- HfTe2 in P-3m1: optB88-vdW (remark: without LO-TO splitting) highest phonon wavenumber at q = 0 (without LO–TO splitting) 172 1/cm
- Al3PAs2 in Imm2: DFT-PBEsol longitudinal wave velocity of the polycrystalline aggregate 6.341 km/s, isotropic aggregate VS 3.553 km/s, elastic-constant Debye temperature TD 420.1 K
- trigonal Te in P3121, +1.5% biaxial strain in the (11-20) plane: r2SCAN+D3(BJ) theoretical band gap 0.22 eV; vs measured: unstrained Te (hexagonal, P3121): band gap 0.33 eV
- NaYO2 in R-3m: PBE+U theoretical Eg (direct) 4.266 eV
- HfWO5 in Pmn2_1, biaxially strained by -1% in the (010) plane: PBE0@PBE theoretical Eg (direct) 3.065 eV
- Ge3N4 in I-43d: DFT-PBEsol minimum optical phonon frequency ω_min at the Γ point (imaginary modes negative) 141.8 1/cm, mean electronic dielectric constant ε∞ 5.753, direction-averaged n(0) 2.398, birefringence (ne − no) 0.000; vs measured: Ge3N4 (Fd-3m): refractive index 2.4 (Brillouin scattering combined with laser ultrasonics)
- CuCrS2 in R3m, biaxially strained by +3% in the (0001) plane, cell otherwise fixed: LAK highest spin moment of any atom 3.095 Bohr magnetons; vs measured: unstrained CuCrS2 (R3m): ordered moment 2.37 μB (for Cr, by neutron diffraction)
- MnGa2SnO6 in P-6m2: DFT-PBEsol cell volume per atom 11.4 A^3/atom
- ordered Na0.25Li0.75H in Pmmm: DFT (r2SCAN) (remark: doubtful) b-axis lattice constant 4.247 Å, unit-cell parameter c 6.008 Å
- NbVN2 in P4/mmm: DFT-PBEsol density of states within about 0.2 eV of the Fermi energy 0.727 states/eV per atom, Fermi velocity averaged over the Fermi surface 4.897 10⁵ m/s
- In4Sb2STe8 in C2/m: r2SCAN+rVV10 (remark: doubtful) density of states within about 0.4 eV of the Fermi energy 0.118 states/eV per atom
- PdAu2Sn in P3m1, at 8 GPa: DFT-PBEsol cell volume per atom 17.1 A^3/atom
- Fe2P in P-62m, non-spin-polarized: vdW-DF-C09 density of states within about 0.2 eV of the Fermi energy 1.508 states/eV per atom
- ZrCr2MoN4 in P3m1, P3m1 chemical order, 12% hetero-pairs: MACE-MPA-0 (machine-learned potential) (remark: not the ground state) cell volume per atom 9.9 A^3/atom
- YAlGa2N4 in Pm: PW91 cell volume per atom 13.0 A^3/atom
- wurtzite BN, biaxially strained by +1.5% in the (0001) plane, cell otherwise fixed: mBJ directionally averaged hole effective mass (harmonic mean) 0.723 mₑ
- Ge2Si in P3m1, biaxially strained by +4.5% in the (0001) plane: rev-vdW-DF2 theoretical band gap 0.00 eV
- Fe3Si in Pm-3m: DFT-PBEsol cell volume per atom 10.9 A^3/atom; vs measured: Fe3Si (Fm-3m): volume 11.34 Å³/atom (diffraction)
- rutile CoF2, biaxially strained by -3% in the (001) plane: DFT-PBEsol unit cell dimension a 4.513 Å, unit-cell parameter c 3.261 Å, calculated density 4.847 g cm⁻³, average nearest-neighbor distance 1.951 Å, shortest bond length from F to its first coordination sphere 1.951 Å, maximum distance from F to its first-shell neighbors 2.049 Å; vs measured: unstrained CoF2 (P42/mnm): density 4.46 g/cm³ (298 K); unstrained CoF2 (rutile, P42/mnm): a = 4.7, c = 3.19 Å
- CuScO2 in P4/mmm: DFT (LDA) cell volume per atom 9.9 A^3/atom; vs measured: CuScO2 (P63/mmc): volume 12.78 Å³/atom (11 K, diffraction)
- Ta5V2C6Si in R3m: PET-OMat-S (machine-learned potential) formation energy from the elements -0.54 eV/atom
- ZrPt3Se8 in P2/m, under 6 GPa: r2SCAN+rVV10 density of states within about 0.4 eV of the Fermi energy 0.244 states/eV per atom
- Sc2InGaO6 in R3, +1.2% uniaxial deformation along [11-20]: DFT-PBEsol electron effective mass m* 0.38 mₑ
- GeSiN2O in Cm, -0.5% biaxial strain in the (001) plane: DFT-PBE unit cell dimension a 10.22 Å, b-axis lattice constant 2.991 Å, unit-cell parameter c 4.830 Å, calculated density 3.663 g cm⁻³, average nearest-neighbor distance 1.711 Å, shortest bond length from N to its first coordination sphere 1.749 Å
- wurtzite GaAs in P63mc: DFT (LDA) elastic modulus C33 164.9 GPa, elastic modulus C44 36.50 GPa, Voigt-Reuss-Hill Poisson ratio ν_VRH 0.247, Vickers hardness (empirical model) 6.835 GPa, longitudinal wave velocity of the polycrystalline aggregate 4.964 km/s, isotropic aggregate VS 2.877 km/s; vs measured: GaAs (F-43m): Poisson's ratio 0.24, Knoop hardness 7.5 GPa, longitudinal speed of sound 5.24 km/s, transverse speed of sound 3.35 km/s (single crystal, 300 K, piezoelectrically active shear mode)
- ScInGa2Al2N6 in Cm, biaxially strained by +0.5% in the (100) plane: DFT-PBEsol cell volume per atom 12.2 A^3/atom
- Ba2TiRuO6 in P4/mmm, at 6 GPa: DFT (r2SCAN) density of states within about 0.2 eV of the Fermi energy 0.141 states/eV per atom, spin polarisation near the Fermi level -78.19 %
- NaCaCrF6 in P-31c: PBE+U magnetic moment 0.33 Bohr magnetons per atom
- Sn4C3Ge in P3m1: DFT (LDA) formation energy from the elements 0.84 eV/atom
- gamma-TiH in P4_2/mmc, biaxially strained by +2.4% in the (001) plane: MACE-MPA-0 (machine-learned potential) cell volume per atom 10.1 A^3/atom
- VSnO4 in Cmmm: AM05 magnetic moment 0.17 Bohr magnetons per atom
- Li2TaNbO6 in R-3, at 7.5 GPa: DFT-PBE cell volume per atom 10.4 A^3/atom